Q: What does DFT (PBEsol) give for AlGa3SbP3 (R3m) (on the lattice of AlGa3AsP3)?
A: The hole mass (harmonic mean over directions) is 0.211 m_e.

Task: estimate the DFT-LDA result for FeO (Fm-3m) (+1.6% biaxial strain in the (111) plane).
Answer: density of states within about 0.2 eV of the Fermi level 0.588 states/eV per atom, mean Fermi velocity 3.226 10⁵ m/s, spin polarisation near the Fermi level -98.15 %, largest spin moment on one atom 3.678 μB, energy relative to the unstrained cell 2.805 meV/atom and mean in-plane stress, positive in tension 2.970 GPa
In experiments on FeO (Fm-3m), the ordered moment is 4.03 μB (for Fe, for the composition Fe₀.₉₉O, at 8 K, by neutron diffraction, on a powder).

Q: What does DFT (PBE) give for HgIn (R-3m) (biaxially strained by -2.25% in the (0001) plane)?
A: The density of states within about 0.2 eV of the Fermi level is 0.447 states/eV per atom, the mean Fermi velocity is 12.12 10⁵ m/s and the mean in-plane stress, positive in tension is -0.437 GPa.

Task: estimate the PBE+D3 result for Mg<sub>5</sub>O<sub>6</sub>Zn (C2/m) ((001)-plane biaxial strain: +2.4%, cell clamped out of plane).
Answer: computed band gap 3.34 eV

Q: What does r2SCAN meta-GGA give for HfO<sub>6</sub>Pb<sub>2</sub>Sn (P4/mmm) (at 5 gigapascals)?
A: The volume is 13.3 Å³/atom.

Q: What does r2SCAN meta-GGA give for beta-Ti3Au (Pm-3n) (-0.8% biaxial strain in the (001) plane)?
A: The density is 8.681 g/cm³, the mean distance to the nearest neighbour is 2.603 Å, the shortest distance from Ti to its first shell of neighbours is 2.515 Å, the longest distance from Ti to its first shell of neighbours is 3.122 Å and the strain normal to the (001) plane is 0.540 %.

Task: estimate the DFT-LDA result for CrGe<sub>2</sub>MoS<sub>2</sub> (P2/m) (remark: not the ground state).
Answer: density of states within about 0.2 eV of the Fermi level 0.678 states/eV per atom, spin polarisation near the Fermi level 24.21 % and largest spin moment on one atom 0.797 μB

Q: What does PW91 give for Al<sub>2</sub>As<sub>2</sub>InP (I-4m2) (at 1 gigapascals)?
A: The electron effective mass is 0.10 m_e.

Q: What does PET-OMAD-S (machine-learned potential) give for Be2Zn3Se2Te3 (R3m)?
A: The elastic constant C44 is 25.45 GPa, the Poisson's ratio (Hill average) is 0.286, the longitudinal speed of sound in a polycrystal is 4.226 km/s, the transverse speed of sound in a polycrystal is 2.312 km/s and the elastic Debye temperature is 268.3 K.

Task: estimate the r2SCAN meta-GGA result for Co<sub>2</sub>O<sub>12</sub>Rb<sub>3</sub>Ta<sub>3</sub> (P-62m).
Answer: largest spin moment on one atom 2.810 μB

Q: What does PBE+D3(BJ) give for AlBSb2 (P-3m1)?
A: The formation energy is 0.37 eV/atom.

Q: What does DFT (PBEsol) give for TiVGe2Si2 (F222)?
A: The density of states within about 0.2 eV of the Fermi level is 0.354 states/eV per atom.

Task: estimate the CHGNet 0.3.0 (machine-learned potential) result for O<sub>3</sub>PbTa (Pm-3m) (at 20 gigapascals).
Answer: shear modulus (Hill average) 37.64 GPa, Young's modulus (Hill average) 106.9 GPa, elastic constant C11 342.7 GPa, elastic constant C12 164.6 GPa, elastic constant C44 19.29 GPa and Poisson's ratio (Hill average) 0.420

Q: What does DFT (PBEsol) give for AlCuIn (Amm2) (uniaxial ε_[100] = +1.5%, ε<sub>⊥</sub> = 0)?
A: The density of states within about 0.4 eV of the Fermi level is 0.346 states/eV per atom.

Q: What does PET-OMAD-S (machine-learned potential) give for C<sub>2</sub>ScTa (R-3m) (biaxially strained by +1.6% in the (0001) plane)?
A: The lowest optical phonon at the zone centre (negative if imaginary) is 185.1 cm⁻¹.

Task: estimate the DFT (PBEsol) result for N<sub>3</sub>Sc<sub>2</sub>Y (P-3m1).
Answer: volume 12.2 Å³/atom